{"compound": "enargite-type Cu3PSe4", "system": "+3% uniaxial strain along [100]", "method": "DFT-HSE06", "remark": "doubtful: the result may owe much to the strain of another method's geometry", "theoretical Eg^dir [eV]": 1.093, "experimental value": "unstrained Cu3PSe4 (Pmn21): band gap = 1.35 eV (optical band gap)"}
{"compound": "FeGa3", "space_group": "P4_2/mnm", "method": "DFT-HSE06", "theoretical Eg^dir [eV]": 1.544}